Q: What does LDA give for TiCoSi (space group P-62m) (-0.75% uniaxial strain along [0001])?
A: The average DOS within approximately ±0.2 eV of the Fermi level is 0.774 states/eV per atom.

Task: estimate the HSE06@PBE result for the zirconium oxide ZrO2 (space group Pca2_1, no. 29).
Answer: calculated VBM–CBM gap 5.89 eV
In the lab, ZrO2 (P21/c) shows a band gap of 5.3 eV.

Task: estimate the SCAN result for Mg4PbSiO8 (space group F-43m, no. 216).
Answer: heat of formation -2.59 eV per atom

Task: estimate the PBEsol result for sinoite (Si2N2O).
Answer: calculated VBM–CBM gap 4.93 eV

Task: estimate the LDA (VWN) result for Cu2GaInO4 (space group P-3m1) (remark: doubtful).
Answer: hole conductivity effective mass (directional harmonic mean) 2.890 mₑ

Task: estimate the LDA result for the cobalt nickel silicide CoNiSi4 (space group R-3m, no. 166).
Answer: average DOS within approximately ±0.2 eV of the Fermi level 0.180 states/eV per atom

Task: estimate the HSE06 result for ordered SnGeTe2.25S0.75 (space group P1, no. 1).
Answer: calculated lowest direct bandgap 0.976 eV

Q: What does MACE-MPA-0 (machine-learned potential) give for the molybdenum cobalt silicide MoCoSi2 (space group P4/mmm, no. 123)?
A: The C11 is 156.1 GPa, the C12 is 182.1 GPa, the C13 is 196.2 GPa, the C33 is 450.7 GPa and the C44 is 67.17 GPa.

Task: estimate the LDA result for Ag11CuSn4 (space group Pmm2) (+2.4% biaxial strain in the (001) plane).
Answer: calculated VBM–CBM gap 0.00 eV

Q: What does HSE06@PBE give for ordered K0.5Li0.5Ta0.5Nb0.5O3 (space group R3, no. 146)?
A: The calculated lowest direct bandgap is 4.414 eV.

Task: estimate the r2SCAN result for the indium selenide InSe (space group P6_3/mmc, no. 194).
Answer: volumetric mass density 6.329 g cm⁻³, nearest-neighbor distance averaged over all atoms 2.947 angstrom, length of lattice vector a 4.022 angstrom, lattice constant c 7.258 angstrom and mean bond length between the Se site and its 6 nearest neighbours 2.947 angstrom
As measured, InSe (phase not stated) has a density of 5.55 g/cm³.

Q: What does PBEsol give for Al2PAs (space group P3m1)?
A: The calculated VBM–CBM gap is 1.61 eV.

Task: estimate the PBE result for the silver copper oxide AgCuO2 (space group C2/m, no. 12) (biaxially strained by -3% in the (001) plane, cell otherwise fixed).
Answer: nearest-neighbor distance averaged over all atoms 1.932 angstrom, shortest bond length from O to its first coordination sphere 1.859 angstrom and longest O bond length in the first coordination shell 1.859 angstrom

Q: What does PBE0@PBE give for YAP (YAlO3)?
A: The calculated VBM–CBM gap is 8.40 eV.

Q: What does HSE03 give for a free-standing 2D crystal of titanium tin sulfide TiSn2S6?
A: The E_vac − E_CBM is 5.71 eV.

Q: What does PBE give for the hafnium titanium tantalum nitride HfTiTaN3 (space group P3m1, no. 156)?
A: The cell volume per atom is 10.7 Å^3/atom.

Q: What does PBEsol give for ordered Mo0.875W0.125 (space group Im-3m, no. 229) (uniaxial strain ∥ [001]: -3%, transverse dimensions constant)?
A: The energy difference ΔE with respect to the unstrained lattice is 24.21 meV/atom and the tension-positive uniaxial stress is -16.78 GPa.

Q: What does PBE give for the cadmium cobalt oxide Cd2Co3O5 (space group I-4m2, no. 119)?
A: The average DOS within approximately ±0.2 eV of the Fermi level is 0.619 states/eV per atom, the spin polarization ratio near the Fermi energy is -63.90 % and the maximum atom-resolved spin moment is 2.354 μB.

Q: What does PBEsol give for MoGeSi (space group I4mm, no. 107) (uniaxial [001] strain of -0.75%)?
A: The calculated VBM–CBM gap is 0.00 eV.

Q: What does PBEsol give for the iron chloride FeCl3 (space group Pm-3m, no. 221) (at a pressure of 6 GPa)?
A: The length of lattice vector a is 4.539 angstrom, the volumetric mass density is 2.881 g cm⁻³, the nearest-neighbor distance averaged over all atoms is 2.269 angstrom, the shortest bond length from Cl to its first coordination sphere is 2.269 angstrom, the longest Cl bond length in the first coordination shell is 2.269 angstrom and the change in cell volume is -9.035 %.
Experimentally, FeCl3 (hexagonal, R-3) at ambient pressure has a density of 2.9 g/cm³ (298 K).

Q: What does r2SCAN give for rocksalt MnS (remark: not the ground state)?
A: The average DOS within approximately ±0.2 eV of the Fermi level is 0.106 states/eV per atom, the spin polarization ratio near the Fermi energy is 26.50 % and the maximum atom-resolved spin moment is 4.457 μB.
Experiment gives MnS (Fm-3m) an ordered moment of 5 μB (α, for Mn, 4.2 K).

Task: estimate the r2SCAN+rVV10 result for Mo2SeTe3 (space group P3m1) (remark: doubtful: it includes the strain energy of another functional's geometry).
Answer: heat of formation -0.38 eV per atom

Q: What does PBE give for the scandium gallium nitride Sc2GaN3 (space group Immm, no. 71)?
A: The bulk elastic modulus is 196 GPa.

Q: What does PBEsol give for GeSi2N4 (space group P2_1/m, no. 11) ((001) plane strained biaxially by -1.5%)?
A: The longest Ge bond length in the first coordination shell is 1.841 angstrom and the lattice strain Δd/d_0 of the (001) planes is 1.126 %.